Compound, Space group, Case, Method, Remark, V/N [A^3/atom], observed
Sn₃CuZr₅, P6₃/mcm, -3% uniaxial strain along [11-20], GGA-PBEsol, -, 20.2, -
Ga₂In₂Sb₃P, R3m, -, PET-OMAD-S (machine-learned potential), -, 29.1, -
vacancy-ordered double perovskite cesium palladium(IV) bromide, -, -, GGA-PBEsol, -, 32.8, -
SrSn3Te4, Pm-3m, -, GGA-PBEsol, -, 33.6, -
cadmium(II) selenide, Fm3̄m, +3.6% uniaxial strain along [111], GGA-PBE, -, 24.0, unstrained CdSe (P63mc): volume = 28.05 Å³/atom (diffraction)
ThCr2Si2-type Pd₂BaAs₂, -, -, GGA-PBE, -, 21.8, -
Mg₃Cd₃SSe₅, P3m1, -, SevenNet-l3i5+D3(BJ) (machine-learned potential), -, 26.8, -
ordered W₀.₇₅Mo₀.₂₅Si₂, P2/m, +3% biaxial strain in the (010) plane, PET-MAD-S 1.6 (machine-learned potential), -, 14.0, -
Mo₃WS₂Se₆, Cm, -1.5% biaxial strain in the (100) plane, GFN1-xTB (tight binding), doubtful: it relaxed to a cell whose proportions differ from the given one's by over 8%, 18.7, -
IrTiSi₄, Amm2, -, r²SCAN, -, 13.9, -
ordered W₀.₅Mo₀.₅O₃, Cmm2, -, PET-OMat-S (machine-learned potential), -, 14.4, -
B1 iron monoxide, -, +2% biaxial strain in the (001) plane, PET-OMat-S (machine-learned potential), -, 10.6, "unstrained FeO (Fm-3m): volume = 10.12 Å³/atom (298 K, diffraction)"
SnCO₄, Cc, -, SevenNet-l3i5 (machine-learned potential), -, 12.8, -
SnS2, Fd-3m, -, PBE+D3, -, 24.0, -
NiRu₃, P6̄m2, +1% biaxial strain in the (0001) plane, PET-OMat-S (machine-learned potential), -, 13.4, -
VSr₃O₄, Pm3̄m, -, revPBE, -, 16.2, -
PtHfS₄, P2/m, -4.5% uniaxial strain along [001], MACE-MPA-0+D3(BJ) (machine-learned potential), -, 19.4, -
ordered GaSe₀.₇₅S₀.₂₅, P3m1, -3% biaxial strain in the (0001) plane, PET-OMAD-S+D3(BJ) (machine-learned potential), -, 21.2, -
rhombohedral AlBiO₃, -, -, PET-OMat-S (machine-learned potential), -, 11.4, -
Sb₂SeTe₂, R3m, -, PET-OMat-S+D3(BJ) (machine-learned potential), -, 29.9, "Sb2SeTe2 (R-3m): volume = 30.32 Å³/atom (302 K, diffraction)"
MoRuN₂, R3̄m, at 4 GPa, r²SCAN, -, 9.8, -
Fe₄CsO₅F, C2/m, -, PBE+U, -, 13.0, -
Fe₂Mn, C2/m, +2.4% uniaxial strain along [001], GGA-PBEsol, -, 10.6, -
CuInCs₂O₂, C2/m, -, GGA-PBEsol, -, 30.3, -
CSi₃, Pm, -, DFT-LDA, -, 14.4, -
FeMn, P6̄m2, -, r²SCAN, -, 10.1, -
Au₃Sb, Pmm2, -, PET-OMat-S (machine-learned potential), -, 20.2, -
GaInAsSb, Pmm2, +0.75% biaxial strain in the (010) plane, SCAN, -, 28.8, -
AlInPSb, R3m, -, PET-OMat-S (machine-learned potential), -, 28.0, -
h-BN, P63/mmc, -2.4% uniaxial strain along [0001], rev-vdW-DF2, -, 8.7, unstrained BN (P63/mmc): volume = 9.04 Å³/atom (diffraction)
Cs4ZrSnI12, R-3m, -, PET-MAD-S 1.6+D3(BJ) (machine-learned potential), -, 42.9, -
ordered Si₀.₅Ge₀.₅, Pmma, +2.4% biaxial strain in the (100) plane, PET-MAD-S 1.6 (machine-learned potential), -, 22.2, -